SnGeSi4 (I-4m2, tetragonal) was studied in GLLB-SC, where its conduction-band effective mass equals 0.26 m₀. Within DFT-r2SCAN, CaYPd4Ga2 (P-6m2, hexagonal) is found to have an electronic density of states near the Fermi level (within about 0.2 eV) of 0.479 states/eV per atom. Ag4Cl3Br (I-42m) was studied in HISS, where its theoretical E_gap equals 3.2 eV. Within PET-MAD-S 1.6 (machine-learned potential), Sc2TiN2 (R-3m, rhombohedral) is found to have a polycrystalline shear modulus in the Voigt-Reuss-Hill approximation of 67.85 GPa, a Hill Young's modulus EH of 173.3 GPa, a C11 of 296.4 GPa, a C12 of 67.20 GPa, a C13 of 46.88 GPa and a C33 of 256.1 GPa. Within DFT-PBEsol, Pt2GeSi (Pmn2_1, orthorhombic) (constrained to the Ni2GeSi lattice) is found to have a room-temperature resistivity of 13 μΩ·cm. Within r²SCAN+D3(BJ)-ATM, sodium triniobate (NaNb3O8) (C2/c, monoclinic) is found to have a relative permittivity εr (electronic contribution, averaged over directions) of 4.978 and a directionally averaged long-wavelength refractive index of 2.231. In the lab, SnS2 (P-3m1) shows a smallest direct gap of 2.88 eV (optical measurement). tin disulfide (SnS2) (I-42d, tetragonal) was studied in GLLB-SC, where its theoretical minimum direct band gap equals 3.578 eV. As measured, SrCl2 (Fm-3m) has a thermal conductivity of 2.3 W/(m K) (300 K). fluorite-type strontium chloride (Fm-3m, cubic) was studied in PET-OMAD-S (machine-learned potential), where its average κL at 300 K equals 2.528 W m-1 K-1 and its mean κ_lat of the monoisotopic crystal at T = 300 K equals 2.545 W m-1 K-1.